Within PET-OMat-S (machine-learned potential), Al5Ru3Mo3 in Cm is found to have a lowest zone-centre optic mode frequency (negative when imaginary) of 83.30 cm^-1.
InGaNAs in Cm was studied in LDA, where its lowest zone-centre optic mode frequency (negative when imaginary) equals 39.07 cm^-1.
In3AsSb2 in Imm2 (uniaxially strained by +0.75% along [100]) was studied in PBE, where its lowest zone-centre optic mode frequency (negative when imaginary) equals 40.17 cm^-1.
Within AM05, Pb2SeTe in P3m1 is found to have a lowest zone-centre optic mode frequency (negative when imaginary) of 28.93 cm^-1.
Within PET-OMat-S (machine-learned potential), V2Cs4S5 in Cm is found to have a lowest zone-centre optic mode frequency (negative when imaginary) of -26.69 cm^-1.
Experimentally, GaP (F-43m) at ambient pressure has an electronic permittivity of 9.11. Experimentally, GaP (sphalerite, F-43m) at ambient pressure has a refractive index of 3.37. Within LDA, gallium monophosphide in R-3m (8 GPa) is found to have a lowest zone-centre optic mode frequency (negative when imaginary) of 59.64 cm^-1, an average ε∞ of 12.06 and a static refractive index n(0) averaged over directions of 3.473.
rock-salt InN in Fm-3m (+1.5% uniaxial strain along [001]) was studied in PBEsol, where its lowest zone-centre optic mode frequency (negative when imaginary) equals 216.8 cm^-1.
Within GFN1-xTB (tight binding), Ge3Si5 in Pmm2 (biaxially strained by +2% in the (001) plane) is found to have a lowest zone-centre optic mode frequency (negative when imaginary) of 72.96 cm^-1.
VCdO3 in P4mm (lattice parameters set to PbVO3 values) was studied in MACE-MPA-0 (machine-learned potential), where its lowest zone-centre optic mode frequency (negative when imaginary) equals 56.68 cm^-1.
NbPb2ScO6 in Pmm2 was studied in TPSS, where its lowest zone-centre optic mode frequency (negative when imaginary) equals -107.9 cm^-1.
Within PET-OMat-S (machine-learned potential), CoIrCuTa in Pmmm is found to have a lowest zone-centre optic mode frequency (negative when imaginary) of 115.0 cm^-1.
LiTlF4 in R-3m was studied in PBE, where its lowest zone-centre optic mode frequency (negative when imaginary) equals -141.7 cm^-1.